{"formula": "CaMgSi", "sg": "Pnma, no. 62", "xc": "AFQMC on cohesion (with the RPA's size correction)", "cohesive energy from auxiliary-field quantum Monte Carlo [eV atom⁻¹]": 3.16, "proportion of the cohesion energy arising from correlation effects [%]": 41}
{"formula": "BaCaBiF7", "sg": "P21/c, no. 14", "xc": "r²SCAN+rVV10", "E_form [eV atom⁻¹]": -3.59}
{"formula": "RbInTe2", "sg": "I4/mcm", "xc": "AFQMC on cohesion (against r²SCAN+rVV10)", "ΔE_coh (AFQMC − DFT) [eV atom⁻¹]": -0.12}
{"formula": "C22F14", "sg": "C2/m, no. 12", "xc": "HSE06+D3", "atomic volume [Å³ per atom]": 12.9, "observed": "volume = 12.50 Å³/atom (diffraction)"}